First-principles data

1. Mg₂Si (P4/nmm): vdW-DF3-opt1 volume 19.8 Å³/atom; vs lab value: Mg2Si (Fm-3m): volume 21.34 Å³/atom (diffraction)
2. BeCdZn2S4 (I-42m): B3LYP+SOC computed smallest direct gap 3.580 eV, shear modulus (Hill average) 36.06 GPa, Young's modulus (Hill average) 92.23 GPa, elastic constant C11 104.8 GPa, elastic constant C12 54.69 GPa, elastic constant C13 53.45 GPa
3. Ti₃S₄Se₂ (Cm): r2SCAN+rVV10 mean distance from the Ti site to its 6 nearest neighbours 2.463 Å
4. CaB₂SiS₆ (P1): vdW-DF3-opt1 computed smallest direct gap 2.546 eV
5. CaLaPdGa (F-43m): DFT (PBEsol) formation energy -0.57 eV/atom
6. GaAl₂PAs₂ (I-4m2), +2% uniaxial deformation along [001]: r2SCAN meta-GGA volume 22.2 Å³/atom
7. NbTaV (Imma): HSE06 hybrid DFT formation energy 0.03 eV/atom
8. MgAl₂B₆ (P6/mmm): TM formation energy -0.15 eV/atom
9. Ag₃In₂I₅ (C2/m): PET-MAD-S 1.6 (machine-learned potential) (remark: without LO-TO splitting) highest zone-center phonon frequency 142 cm-1
10. Cs₄AuBr₂Cl (P2/m): mBEEF formation energy -1.73 eV/atom
11. A15 Mo3Si (Pm-3n): DFT (PBEsol) lowest optical phonon at the zone centre (negative if imaginary) 146.3 cm⁻¹
12. ordered LaTe₀.₅S₀.₅ (P6₃/mmc): HSE06 hybrid DFT bulk modulus 70 GPa